Crystal; Symmetry; Method; Remark; Result; experimental value
rutile ZnF2; -; GGA-PBEsol; -; "cell parameter a 4.718 Å; c-axis lattice parameter 3.128 Å"; a = 4.7, c = 3.13 Å (rutile)
MoSi2-type OsAl2; -; revPBE+D3; -; "cell parameter a 3.136 Å; c-axis lattice parameter 8.229 Å"; a = 3.162, c = 8.302 Å (MoSi2 type)
Cu2ZnSnS4; No. 82; r2SCAN+D4; -; "cell parameter a 5.391 Å; c-axis lattice parameter 10.779 Å"; a = 5.424, c = 10.861 Å (kesterite)
Hg3AsS4Cl; No. 186; r²SCAN; -; cell parameter a 7.508 Å; a = 7.45, c = 9.022 Å (single crystal, 293 K, single-crystal X-ray diffraction)
Lu5Sn3; No. 193; HSE; -; "cell parameter a 8.757 Å; c-axis lattice parameter 6.397 Å"; -
karrooite (MgTi2O5); -; LDA; -; "cell parameter a 3.695 Å; b lattice parameter 9.613 Å; c-axis lattice parameter 9.877 Å"; a = 3.745, b = 9.728, c = 9.99 Å (diffraction, on the paper's own axes)
La3Si2; No. 127; HSE; -; "cell parameter a 7.945 Å; c-axis lattice parameter 4.464 Å"; a = 7.87, c = 4.5 Å
α-Ca; -; r2SCAN0; -; cell parameter a 5.620 Å; a = 5.588 Å (ccp, 298 K, average of several determinations)
CsErZnSe3; No. 63; LAK; -; "cell parameter a 4.180 Å; b lattice parameter 16.116 Å; c-axis lattice parameter 11.000 Å"; a = 4.117, b = 15.816, c = 10.857 Å (153 K, diffraction, on the paper's own axes)
alpha-As; -; MS2; -; "cell parameter a 3.759 Å; c-axis lattice parameter 10.276 Å"; a = 3.76, c = 10.548 Å (trigonal)
LaNiC2; No. 38; optB86b-vdW; -; "cell parameter a 3.960 Å; b lattice parameter 4.549 Å; c-axis lattice parameter 6.113 Å"; a = 3.96, b = 4.564, c = 6.203 Å (orthorhombic Amm2, powder XRD, on the paper's own axes)
B2 TlCl; -; rev-vdW-DF2; -; cell parameter a 3.825 Å; a = 3.837 Å (CsCl type)
LiV3O8; No. 11; GGA-PBE; -; "cell parameter a 6.888 Å; b lattice parameter 3.575 Å; c-axis lattice parameter 11.893 Å; beta 104.75 deg"; -
PbCrO4; No. 14; revPBE+D3; D3 may have made this false; "cell parameter a 6.877 Å; b lattice parameter 7.508 Å; c-axis lattice parameter 8.831 Å; beta 127.74 deg"; b = 7.438 Å (single crystal, single-crystal X-ray diffraction, on the paper's own axes)
WOF4; P-1; revPBE; it relaxed far from the starting structure; "cell parameter a 6.659 Å; b lattice parameter 10.290 Å; c-axis lattice parameter 10.481 Å; interaxial angle alpha 108.78 deg; beta 90.75 deg; lattice angle γ 90.06 deg"; -
KTaO3; No. 221; PBE+D3; -; cell parameter a 4.004 Å; a = 3.988 Å (cubic perovskite)
UB4; P4/mbm; revPBE+D3; -; "cell parameter a 6.941 Å; c-axis lattice parameter 3.903 Å"; a = 7.075, c = 3.979 Å (UB4 type, X-ray diffraction)
BeAl6O10; No. 14; HSE; -; "cell parameter a 8.912 Å; b lattice parameter 13.804 Å; c-axis lattice parameter 9.542 Å; beta 90.03 deg"; -
SrMgF4; No. 4; r²SCAN; -; "cell parameter a 7.461 Å; b lattice parameter 16.865 Å; c-axis lattice parameter 7.796 Å; beta 105.02 deg"; -
jeppeite (K2Ti6O13); -; revPBE+D3; -; "cell parameter a 15.623 Å; b lattice parameter 3.801 Å; c-axis lattice parameter 9.153 Å; beta 99.96 deg"; -
AlVTe2O8; P21/c; HSE06+D3; -; "cell parameter a 7.824 Å; b lattice parameter 4.782 Å; c-axis lattice parameter 17.464 Å; beta 113.10 deg"; a = 7.935 Å (298 K, X-ray diffraction, on the paper's own axes)
Sb2O5; No. 15; optB86b-vdW; -; "cell parameter a 12.786 Å; b lattice parameter 4.851 Å; c-axis lattice parameter 5.481 Å; beta 103.74 deg"; a = 12.65, b = 4.78, c = 5.42 Å (powder, X-ray diffraction, on the paper's own axes)
Fe2BP3O12; P63/m; PBE0; -; "cell parameter a 8.084 Å; c-axis lattice parameter 7.440 Å"; a = 8.035, c = 7.416 Å (hexagonal, single crystal)
NdAlO3 perovskite; No. 167; PBE+D3; -; "cell parameter a 5.347 Å; c-axis lattice parameter 12.919 Å"; a = 5.321, c = 12.916 Å (powder XRD)
ScCu2; No. 139; r2SCAN+rVV10; -; "cell parameter a 3.254 Å; c-axis lattice parameter 8.303 Å"; -
Ni3B; No. 62; r2SCAN-L; -; "cell parameter a 5.181 Å; b lattice parameter 6.603 Å; c-axis lattice parameter 4.378 Å"; a = 5.227, b = 6.613, c = 4.39 Å (powder XRD, on the paper's own axes)
C15 ZrZn2; No. 227; RPBE; -; cell parameter a 7.474 Å; a = 7.396 Å (MgCu2 (C15) type, at 35 at.% Zr)
cubic Laves phase LuFe2; -; revPBE+D3; -; cell parameter a 7.049 Å; a = 7.222 Å (C15 Cu2Mg type)
CsTa3O6(SeO3)2; No. 164; HSE; -; "cell parameter a 5.535 Å; c-axis lattice parameter 10.892 Å"; a = 5.515, c = 10.571 Å (293 K, diffraction)
SbSBr; No. 62; r²SCAN; -; "cell parameter a 8.512 Å; b lattice parameter 3.974 Å; c-axis lattice parameter 10.055 Å"; a = 8.26, b = 3.97, c = 9.79 Å (diffraction, on the paper's own axes)
A-type Pr2O3; No. 164; B3LYP; -; "cell parameter a 3.912 Å; c-axis lattice parameter 6.208 Å"; a = 3.85, c = 6 Å (powder X-ray diffraction)
LiGdF4; No. 88; GGA-PBE; -; "cell parameter a 5.281 Å; c-axis lattice parameter 11.058 Å"; -